Computed values

DFT (PBEsol) run on triclinic AlGaNAs (#1) finished: ΔEf = -0.32 eV per atom
PBE+D3(BJ) run on trigonal CdHgAsCl (#156) finished: ΔEf = -0.27 eV per atom
rSCAN run on rhombohedral PbHgSeTe (#160) (remark: doubtful: the average over energy may be far from the value at the Fermi level itself, and can even change the other way) finished: DOS within ~0.2 eV of EF = 0.156 states/eV per atom
DFT (PBE) run on LaScIn6 (P4/mmm), +3.6% biaxial strain in the (001) plane, other dimensions held (remark: doubtful) finished: DOS within ~0.2 eV of EF = 0.511 states/eV per atom
PET-OMAD-S (machine-learned potential) run on tetragonal Ni4AgCuSn2 (#123), sheared by +1.5% between the [100] and [001] axes finished: strain energy Es = 0.883 meV/atom, shearing stress = 1.396 GPa
DFT (PBEsol) run on orthorhombic ZnSiO3 (zinc metasilicate) (#44), [100] axis strained by +2.4%, remaining dimensions unchanged finished: calculated lowest direct band-gap energy E_dir = 2.469 eV
DFT (LDA) run on monoclinic AlZrTaC3 (#15) (remark: doubtful: it includes the strain energy of another functional's geometry) finished: relative energy vs. Imm2 ordering = 7.564 meV/atom
PBE+U run on monoclinic Cs2V2Al2O7 (#8) finished: magnetic moment = 0.00 Bohr magnetons per atom
PBE+U run on rhombohedral Ni3SO6 (#148) finished: magnetic moment = 0.00 Bohr magnetons per atom
DFT (PBE) run on InAlPSb (P3m1) finished: mean atomic volume = 28.2 Å^3/atom
DFT (LDA) run on cubic WRhCd2 (#225) (remark: doubtful: it includes the strain energy of another functional's geometry) finished: ΔEf = 0.71 eV per atom
DFT (PBEsol) run on B2 nickel monosilicide (#221) (remark: without LO-TO splitting) finished: highest Γ-point phonon frequency = 232 1/cm; vs expt.: NiSi (Pnma): highest zone-centre phonon 398 cm⁻¹ (film, Raman scattering at room temperature)